[PBEsol+SOC] Ge9Sn [I-4], +1.6% biaxial strain in the (001) plane: theoretical band-gap energy = 0.0 eV [measured: Ge0.9Sn0.1 (alloy, Fd-3m): smallest direct gap = 0.53 eV (film, 59 nm, 82 K, photovoltage spectroscopy)]
[PBE0] SrPbW₂S₈ [I4̄]: theoretical band-gap energy = 2.5 eV